Computed values

trigonal ordered Ga0.5Al0.5Bi(11-20) surface (space group P3m1), t_film = 6.7 Å; RPBE; valence band maximum below the vacuum level 4.36 eV
zinc-blende Si0.5Ge0.5(110) surface, hydrogen-terminated film, 9.8 Å thick; GGA-PBEsol; surface energy γ relative to the bulk crystal and gas-phase H2 0.281 J/m2
MnCoB4 (space group Pmm2), Al substituting for Co, 1 in 4; r²SCAN; D(E) averaged from about 0.4 eV below to about 0.4 eV above EF 0.322 states/eV per atom
B33 ZrNi (space group Cmcm), (010) surface, 4.9 Å film; GGA-PBEsol; work function 3.53 eV
Cu (space group Fm-3m), (110) surface, 8.9 Å film; PBEsol+D3(BJ); work function 4.45 eV [measured: work function 4.5 eV (single crystal, (110) face, angle-resolved photoemission)]
monoclinic Ge2Si (space group Pm), Ga_{Ge} (site 7 of 8), 1 out of 16; r²SCAN; calculated max. energy gap near EF 0.634 eV; calculated electronic gap between occupied and empty levels 0.000 eV
HfVN2 (space group P-6m2), (11-20) surface, 8.9 Å film; GGA-PBE; work function 3.83 eV
orthorhombic Mg2LaNi(001) surface (space group Cmcm), t_film = 16.5 Å; LDA (remark: doubtful: it includes the strain energy of another functional's geometry); surface energy per unit area 1.07 J/m2
hexagonal gallium nitride(11-20) surface, t_film = 8.0 Å; Stillinger-Weber (force field); surface energy per unit area 2.42 J/m2
anatase TiO2 (space group I41/amd), (100) surface, 7.5 Å film; GGA-PBEsol; calculated band gap 2.34 eV [measured: bulk TiO2 (anatase, I41/amd): band gap 3.2 eV (bulk)]
zinc-blende GaAs (space group F-43m), (110) surface, 10.0 Å film; GGA-PBE; CBM depth below vacuum 4.15 eV [measured: electron affinity 4.07 eV (single crystal, (110) face, photoelectric threshold minus gap)]
CoF2 (space group P42/mnm), (100) surface, 4.6 Å film; GGA-PBEsol; highest spin magnetic moment among all atomic sites 2.476 Bohr magnetons
rhombohedral IGZO(11-20) surface (space group R3m), t_film = 6.6 Å; PBEsol+D3(BJ) (remark: doubtful: it includes the strain energy of another functional's geometry); surface energy per unit area 1.53 J/m2
monoclinic Ni3Sn4 (space group C2/m); LDA (remark: doubtful: it includes the strain energy of another functional's geometry); ΔEf -0.12 eV per atom [measured: formation enthalpy -168 kJ/mol]
trigonal Al2AsBi (space group P3m1); MACE-MPA-0 (machine-learned potential); mean atomic volume 27.9 Å^3/atom
trigonal InAl4GaAs6 (space group P3m1); GFN1-xTB (tight binding); highest zone-center phonon frequency of the computed cell 369.5 cm⁻¹; energy of mixing ΔE_mix (reference states: InGa5As6 and InAl5As6, both in space group P3m1) -22.47 meV/atom